First-principles data

- Sc$_{6}$GeTe$_{3}$S$_{2}$ (C2): HSE06 volume per atom 21.9 Å³ per atom
- ordered Mg$_{0.5}$Zn$_{2.5}$Au (C2/m): r2SCAN volume per atom 16.2 Å³ per atom
- Ag$_{2}$ZnSiTe$_{4}$ (Fmm2): PBEsol volume per atom 29.1 Å³ per atom
- VAlO$_{3}$ (P2$_{1}$/m): HSE06 (remark: not the ground state) volume per atom 10.8 Å³ per atom
- ε-Cu$_{3}$Sn (Pmmn): r2SCAN volume per atom 14.0 Å³ per atom; vs expt.: volume = 14.05 Å³/atom (diffraction)
- Zr$_{6}$PtPd (I4/mmm): r2SCAN volume per atom 20.7 Å³ per atom
- MnAu$_{5}$Cu$_{6}$ (Immm): r2SCAN volume per atom 14.4 Å³ per atom
- BaLu$_{2}$NiO$_{5}$ (Immm): PBEsol (remark: doubtful) volume per atom 12.8 Å³ per atom; vs expt.: BaLu2NiO5 (Pnma): volume = 13.13 Å³/atom (diffraction)
- Ti$_{3}$Ru$_{2}$ (P4/mmm): r2SCAN volume per atom 14.9 Å³ per atom
- Sn$_{3}$P$_{4}$ (R$\bar{3}$m): PET-MAD-S 1.6 (machine-learned potential) volume per atom 24.2 Å³ per atom
- Ag$_{2}$TeI$_{6}$ (P$\bar{3}$1m): r²SCAN+D3(BJ) volume per atom 36.2 Å³ per atom
- ordered Zr$_{4}$PtIn$_{1.5}$Ga$_{1.5}$ (I4/mmm): PBEsol volume per atom 19.2 Å³ per atom
- ZnHg$_{2}$Se$_{2}$Te (P1): Stillinger-Weber (force field) volume per atom 28.1 Å³ per atom
- Ga$_{6}$Te$_{4}$SeS (Cm): r²SCAN+D4 volume per atom 28.4 Å³ per atom
- HfFeAuSi$_{2}$ (I$\bar{4}$m2): PET-OMat-S (machine-learned potential) volume per atom 15.3 Å³ per atom
- MgHfPd2 (Cmmm): MACE-MPA-0 (machine-learned potential) volume per atom 17.5 Å³ per atom